First-principles data

Calculations on orthorhombic Al5Ga3N8 [C222, orthorhombic] with DFT-LDA yield an electron band mass of 0.33 m_e.
Calculations on cubic MoCr4Al [F-43m, cubic] (+1.5% uniaxial strain parallel to [110]) with DFT (PBEsol) yield a DOS near EF (about ±0.2 eV) of 0.629 states/eV per atom, a strain energy per atom of 2.464 meV atom⁻¹ and a uniaxial stress (tension positive) of 4.095 GPa.
With DFT (PBEsol), we obtain for HgGeTe [C2/m] (remark: doubtful) a unit-cell parameter a of 19.68 Å.
With r2SCAN meta-GGA, we obtain for trigonal Mg3Cd3S4Se2 [P3m1, trigonal] (-1.5% equibiaxial strain in (0001)) a volume of 24.7 Å3/atom.
With PET-OMat-S (machine-learned potential), we obtain for Mo2WPt6Cu3 [Cmmm] (+2% biaxial strain in the (001) plane) a strain energy per atom of 9.293 meV atom⁻¹ and an average in-plane stress (tensile positive) of 5.252 GPa.
With PBEsol+D3, we obtain for monoclinic Ba2Ag2Te2Se [C2/m, monoclinic] a calculated bandgap of 1.06 eV.
Calculations on Sr3CdPtO6 [R-3c] with DFT (PBEsol) yield a density ρ of 7.196 g/cm³, a ⟨dNN⟩ of 2.193 Å, a unit-cell parameter a of 9.551 Å, a c-axis lattice parameter of 11.68 Å and a mean bond length between the Cd site and its 4 nearest neighbours of 2.340 Å. Measurements on it find a = 9.641, c = 11.594 Å (293 K, diffraction).
Calculations on Ba2PbZr3O9 [C2] with DFT (PBEsol) yield an electron band mass of 0.63 m_e.